According to PET-OMAD-S+D3(BJ) (machine-learned potential), Hg3Se2Te in C222 has a volume of 29.6 Å³/atom.
According to SevenNet-l3i5 (machine-learned potential), NaLiO2 in P-6m2 has a volume of 11.4 Å³/atom.
According to r²SCAN, Li2HgGeTe4 in I-42m has a volume of 31.2 Å³/atom.
According to LDA, dicopper tin trisulfide in Imm2 has a volume of 19.0 Å³/atom. In experiments on Cu2SnS3 (Cc), the volume is 20.06 Å³/atom (293 K, diffraction).
According to AM05, CaSiTeO6 in P-6c2 (+1.5% strain applied along the [0001] axis) has a volume of 12.2 Å³/atom.
At the PBEsol+D3(BJ) level, Mg2CdZnSe4 in P3m1 shows a volume of 25.4 Å³/atom.
At the r²SCAN+D3(BJ) level, CuS2Cl in C2221 shows a volume of 22.1 Å³/atom.
At the r²SCAN level, YAuCuIn in Imm2 shows a volume of 19.6 Å³/atom.
According to GGA-PBEsol, Ga2PAs in P3m1 has a volume of 21.3 Å³/atom.
According to r²SCAN, Ge5Si in P21 has a volume of 20.4 Å³/atom.
According to LDA, wurtzite gallium antimonide in P63mc has a volume of 27.6 Å³/atom.
According to HSE, Zr2Zn3In in Pmm2 has a volume of 18.5 Å³/atom.